Simulation summary

tetragonal Hg2SnGeP4 (space group I-4, No. 82) by vdW-DF3-opt1 → volume per atom 23.9 Å3/atom
trigonal TiAs2O6Cl2 (space group P-3, No. 147) by DFT-LDA → volume per atom 18.5 Å3/atom
half-Heusler MgPtSb (space group F-43m) by PET-OMat-S (machine-learned potential) → volume per atom 21.4 Å3/atom
tetragonal Hf2TiRh (space group P4/mmm, No. 123) by DFT (PBEsol) → volume per atom 17.8 Å3/atom
tetragonal Ta8Ni3C (space group P422, No. 89) by r2SCAN meta-GGA → volume per atom 14.8 Å3/atom
NaZr2PTe2 (space group R-3m) by BEEF-vdW → volume per atom 24.6 Å3/atom
BaPtAl2 (space group R-3m) by PET-OMat-S (machine-learned potential) → volume per atom 25.2 Å3/atom
BiTaO4 (space group C2) by PET-OMAD-S (machine-learned potential) → volume per atom 15.3 Å3/atom; vs observed: BiTaO4 (Pnna): volume 13.72 Å³/atom (diffraction)
dhcp Pd (space group P63/mmc), -0.8% uniaxial strain along [11-20] by vdW-DF-cx → volume per atom 14.6 Å3/atom; vs observed: unstrained Pd (Fm-3m): volume 14.71 Å³/atom (diffraction)
rhombohedral BTeF (space group R3m, No. 160) by r2SCAN+rVV10 → volume per atom 19.7 Å3/atom
ZnInAlSe2S2 (space group C2) by MS1 → volume per atom 24.8 Å3/atom
tetragonal Zr3Ti2Cu (space group P4/mmm, No. 123) by r2SCAN meta-GGA → volume per atom 19.3 Å3/atom
monoclinic NbSi4GeC4 (space group Cm, No. 8) by r2SCAN meta-GGA → volume per atom 12.6 Å3/atom
monoclinic Pb2Sn2Se2STe (space group Cm, No. 8), +1% isotropic strain within the (001) plane by HSE06 hybrid DFT → volume per atom 29.3 Å3/atom
orthorhombic ordered Sn0.1Si0.9 (space group Imm2, No. 44) by GFN1-xTB (tight binding) → volume per atom 22.7 Å3/atom
tetragonal CaTiPt2Sn (space group I-4m2, No. 119) by r2SCAN meta-GGA → volume per atom 20.7 Å3/atom